crystal, space group, case, functional, remark, result, lab value
NbFeSb, F-43m, "(110) surface, 8.3 Å film", r2SCAN, -, surface formation energy 2.10 J m-2, -
magnesium zinc oxide (MgZnO2), #166, "(11-20) surface plane, thickness t = 7.5 Å", HSEsol, -, computed E_gap 2.25 eV, "MgZnO2 (alloy, P63mc): band gap = 4.5 eV (film)"
thorium boride (ThB12), #225, "(001) surface plane, thickness t = 7.6 Å", r2SCAN, -, electron work function 4.97 eV, -
Ru-Pt-Ni-Al compound Ru2Pt2NiAl5, #99, "(110) surface plane, thickness t = 8.7 Å", PBEsol, doubtful: it includes the strain energy of another functional's geometry, surface formation energy 1.95 J m-2, -
Ni-Cu-Al compound NiCu2Al3, #164, "(10-10) surface plane, thickness t = 3.6 Å", PET-OMat-S (machine-learned potential), -, surface formation energy 1.47 J m-2, -
Sn2SSe, #166, "(11-20) surface plane, thickness t = 4.1 Å", HSE06, -, computed minimum direct energy gap 2.039 eV, -
wolframite-type MnMoO4, -, "vanadium atom occupying a Mo lattice site, substitution level 1/4", PBEsol, -, a 4.554 Å; b-axis length 5.575 Å; cell parameter along the c axis 4.875 Å; average bond length at the dopant site (6 nearest neighbors) 1.919 Å; relative variation of the volume per atom -4.027 %, -
Al3B3N3SbP2, #189, -, vdW-DF-cx, doubtful, density of states N(E) averaged over approximately E_F ± 0.4 eV 0.056 states/eV per atom, -
tungsten molybdenum silicide (WMoSi4), #12, -, SevenNet-0 (machine-learned potential), -, Hill shear modulus 58.11 GPa; VRH-averaged elastic modulus E 159.8 GPa, -
GeSnO4, #65, "neutral vacancy on the Ge sublattice, 24 atoms/cell", mBJ, -, total magnetic moment per cell 4 μ_B; largest atomic spin magnetic moment 0.639 μ_B, -
Si, #12, -, r2SCAN, -, mean bond length at the Si site for 4-fold coordination 2.358 Å, -
Ge3Si3N8, #174, "neutral Si-on-Ge antisite, 28-atom supercell, elemental reference states", rVV10, doubtful: it includes the strain energy of another functional's geometry, formation energy -2.65 eV, -
PtCuAl4, I422, "(100) surface, 6.1 Å film", PET-OMAD-S (machine-learned potential), -, surface formation energy 1.48 J m-2, -
HfNb2Zr3Zn6, Cmm2, -, PBE, -, density of states N(E) averaged over approximately E_F ± 0.4 eV 0.707 states/eV per atom; ΔH_mix relative to HfZrZn2 (P4mm) and NbZrZn2 (P4mm) -0.189 meV atom⁻¹, -
La-Au compound LaAu2, #191, "(10-11) surface plane, thickness t = 10.8 Å", r2SCAN, -, computed E_gap 0.00 eV, -
beta-NbNO, -, "(001) surface plane, thickness t = 5.1 Å", PBEsol, -, average nearest-neighbor distance 1.907 Å; vertical distance between the film's topmost and bottommost nuclei 4.574 Å; smallest interatomic separation 1.882 Å, -